- BaCu3InS4 (Ama2), Cd substituting for In, 1 in 4: OFR2 calculated widest gap near the Fermi level 0.961 eV, calculated gap between filled and empty levels 0.000 eV; vs measured: undoped BaCu3InS4 (Ama2): band gap 2.02 eV (UV-vis diffuse reflectance)
- C1 Li1 N1 (Pnma), (110) facet, film 10.1 angstroms in thickness: HSE12 ionization energy 8.8 eV
- Be1 Se1 (P4/nmm), P_Se center, 1 in every 16 substituted: rVV10 substitution energy 2.0 eV
- B1 Pd6 Zn2, (111) slab, approximately 9 Å thick, indexed in the ordered unit cell, with Ni on the outermost Pd sites: HSE12s (remark: doubtful) density of states within about 0.2 eV of the Fermi level 0.214 states/eV per atom
- Al1 As4 Ga2 In1 (I-4): r²SCAN lattice constant a 5.783 Å, lattice constant c 11.53 Å, density 5.005 g/cm³, mean distance to the nearest neighbour 2.478 Å, mean distance from Ga to its 4 nearest neighbours 2.462 Å
- Rb2MgCdF6 (Fm-3m), Cu substituting for Cd, 1 in 4: LDA (remark: doubtful: it includes the strain energy of another functional's geometry) substitution energy 2.0 eV
- Ba1 S3 Te1 (Pnma), Pb_Ba center, 1 in every 8 substituted: LDA (remark: doubtful: it includes the strain energy of another functional's geometry) substitution energy 4.2 eV
- As3 Fe5 Sb1 (Imm2): HSE06 density of states within about 0.4 eV of the Fermi level 0.306 states/eV per atom, spin polarisation near the Fermi level -2.32 %, largest spin moment on one atom 3.050 μB
- La5Ge2Te (Fmmm), neutral Ge-on-Te antisite, 32-atom cell: LDA density of states within about 0.4 eV of the Fermi level 1.086 states/eV per atom
- Co1 Fe1 Ni4 Pt3 (Cm): PBEsol+DMFT largest lasting moment of a d shell in the paramagnet 2.655 μB, largest instantaneous moment of a d shell 2.864 μB
- GaSeS (P1), As substituting for Se (3-fold site), 25% As: TASK calculated widest gap near the Fermi level 1.235 eV, calculated gap between filled and empty levels 0.000 eV
- Be1 Cd2 Se1 Te2 (Imm2), (100) facet, film 8.4 angstroms in thickness: SCAN calculated smallest direct gap 1.716 eV